Computed values

Crystal; Space group; Case; Method; Remark; Result; expt.
zinc-blende InP; -; -2.4% uniaxial strain parallel to [110]; TPSS; -; computed band gap 0.5 eV; unstrained InP (zinc-blende, F-43m): band gap 1.29 eV
fluorite-type Ga2Au; -; -; PBE+D3(BJ); -; volume 19 Å³ per atom; volume 18.57 Å³/atom (diffraction)
Cu2Pt; #164; -; MACE-MPA-0 (machine-learned potential); -; volume 14 Å³ per atom; -
SnSi3; R3m; on the lattice of GeSi3; GGA-PBEsol; -; computed band gap 0.0 eV; -
C54 TiSi2; -; -; LDA; -; density of states within about 0.2 eV of the Fermi level 0.362 states/eV per atom; -
zinc-blende BP; -; (001) in-plane biaxial strain of -3%; r²SCAN; -; "energy relative to the unstrained cell 28.57 meV/atom; mean in-plane stress, positive in tension -13.63 GPa"; -
Al2AsSb; #115; (001) in-plane biaxial strain of -2%; HSE03; -; computed smallest direct gap 1.239 eV; -
MoW2N3; #187; -; PET-MAD-S 1.6 (machine-learned potential); -; "elastic constant C44 81.35 GPa; Poisson's ratio (Hill average) 0.332; longitudinal speed of sound in a polycrystal 5.899 km/s; transverse speed of sound in a polycrystal 2.956 km/s; elastic Debye temperature 456.4 K"; -
AlRhRuTa; #99; -; SCAN; -; "density of states within about 0.2 eV of the Fermi level 0.538 states/eV per atom; mean Fermi velocity 4.642 10⁵ m/s"; -
Cu2AgSb; #187; lattice fixed to that of InCu2Sb; GGA-PBEsol; -; "resistivity times mean free path, ρλ (in the basal plane) 8.583 10⁻¹⁶ Ω m²; resistivity times mean free path, ρλ (along c) 7.713 10⁻¹⁶ Ω m²"; -
Al2CuCo; #225; -; GGA-PBE; -; energy of formation -0.3 eV per atom; -
AlCuNi; #156; -; EAM (force field); doubtful: it relaxed to a cell whose proportions differ from the given one's by over 8%; volume 13 Å³ per atom; -